Calculated properties

Crystal & Space group & Case & Functional & Remark & Result & lab value \\
\hline
hexagonal NbCrN$_2$ & P$\bar{6}$m2 & on the lattice of NbVN2 & PBE & - & density of states within about 0.2 eV of the Fermi level 0.601 states/eV per atom; mean Fermi velocity 2.121 10⁵ m/s; largest spin moment on one atom 0.744 μB & - \\
tetragonal indium(III) antimonide (InSb) & P4/mmm & started as P4/mmm & r2SCAN & - & density of states within about 0.2 eV of the Fermi level 0.502 states/eV per atom; mean Fermi velocity 10.09 10⁵ m/s & - \\
orthorhombic W$_2$IrPt & Pmm2 & - & r2SCAN & - & density of states within about 0.2 eV of the Fermi level 0.450 states/eV per atom; mean Fermi velocity 5.825 10⁵ m/s & - \\
tetragonal Fe$_4$Co$_3$Mn & P4/mmm & - & AM05 & - & density of states within about 0.2 eV of the Fermi level 0.962 states/eV per atom; spin polarisation near the Fermi level -8.20 %; largest spin moment on one atom 2.672 μB & - \\
rhombohedral ordered In$_{0.5}$Al$_{0.5}$Bi & R$\bar{3}$m & - & r2SCAN+D4 & - & density of states within about 0.2 eV of the Fermi level 0.584 states/eV per atom; mean Fermi velocity 8.337 10⁵ m/s & - \\
tetragonal ordered Zr$_{0.5}$Hf$_{0.5}$N & P4/mmm & - & PW91 & - & density of states within about 0.2 eV of the Fermi level 0.308 states/eV per atom; mean Fermi velocity 10.10 10⁵ m/s & - \\
TiNbS3Te & P3m1 & - & PBE & - & density of states within about 0.2 eV of the Fermi level 0.723 states/eV per atom & - \\
rhombohedral silver aluminium telluride (AgAlTe$_2$) & R$\bar{3}$m & - & LDA+SOC & - & density of states within about 0.2 eV of the Fermi level 0.403 states/eV per atom; mean Fermi velocity 4.655 10⁵ m/s & - \\
hexagonal NbSnS$_2$ & P6$_3$/mmc & at 6 GPa & rSCAN & - & density of states within about 0.2 eV of the Fermi level 0.288 states/eV per atom & - \\
Bi2TiAlO6 & No. 146 & - & PBEsol & - & density of states within about 0.2 eV of the Fermi level 0.359 states/eV per atom & - \\
KRbCo2F6 & Fm-3m & - & PBE & - & density of states within about 0.2 eV of the Fermi level 1.536 states/eV per atom; largest spin moment on one atom 2.496 μB & - \\
3R-tantalum(IV) sulfide & - & - & PBE+D3(BJ) & - & density of states within about 0.2 eV of the Fermi level 0.729 states/eV per atom; mean Fermi velocity 2.785 10⁵ m/s & - \\
WTi3Si4 & Pm & - & PW91 & - & density of states within about 0.2 eV of the Fermi level 0.561 states/eV per atom & - \\
rhombohedral Ti$_2$Ru$_4$PtAl$_3$ & R3m & +3% uniaxial strain along [0001], other dimensions held & r2SCAN & - & density of states within about 0.2 eV of the Fermi level 0.336 states/eV per atom; uniaxial stress, positive in tension 10.05 GPa & - \\
rhombohedral GeSb$_2$Se$_2$Te$_2$ & R$\bar{3}$m & - & LDA & - & density of states within about 0.2 eV of the Fermi level 0.424 states/eV per atom & - \\
orthorhombic Nb$_3$V$_2$CN$_4$ & Amm2 & - & PBEsol & - & density of states within about 0.2 eV of the Fermi level 0.413 states/eV per atom & - \\
rhombohedral Hf$_3$W$_2$N$_5$ & R$\bar{3}$m & - & rSCAN & - & density of states within about 0.2 eV of the Fermi level 0.382 states/eV per atom & - \\
cubic K$_2$PdAgF$_6$ & Fm$\bar{3}$m & - & rev-vdW-DF2 & - & density of states within about 0.2 eV of the Fermi level 0.373 states/eV per atom & - \\
rhombohedral antimony & - & - & PBEsol+D3 & doubtful: the k-mesh, or the interpolation on it, may be too coarse & density of states within about 0.2 eV of the Fermi level 0.086 states/eV per atom & - \\
rhombohedral Ga$_3$Al$_2$P$_3$Sb$_2$ & R3m & - & PBE & doubtful & density of states within about 0.2 eV of the Fermi level 0.028 states/eV per atom & - \\
orthorhombic MnFe$_2$ & Cmme & +2.4% biaxial strain in the (100) plane & PBEsol & - & density of states within about 0.2 eV of the Fermi level 1.250 states/eV per atom; spin polarisation near the Fermi level 47.59 %; largest spin moment on one atom 2.212 μB; energy relative to the unstrained cell 10.37 meV/atom; mean in-plane stress, positive in tension 6.661 GPa & - \\
trigonal NiCuIn & P3m1 & - & PBE & - & density of states within about 0.2 eV of the Fermi level 0.513 states/eV per atom; mean Fermi velocity 5.718 10⁵ m/s & - \\
cubic VNi$_2$Si & Fm$\bar{3}$m & - & AM05+SOC & - & density of states within about 0.2 eV of the Fermi level 0.849 states/eV per atom; mean Fermi velocity 2.812 10⁵ m/s & - \\
cubic erbium dialuminide (ErAl$_2$) & Fd$\bar{3}$m & - & PBE & doubtful: the run may have ended in a false, metastable or unconverged electronic or spin state & density of states within about 0.2 eV of the Fermi level 5.182 states/eV per atom; spin polarisation near the Fermi level -90.17 %; largest spin moment on one atom 2.451 μB & ordered moment = 8.3 μB (for Er, neutron powder diffraction) \\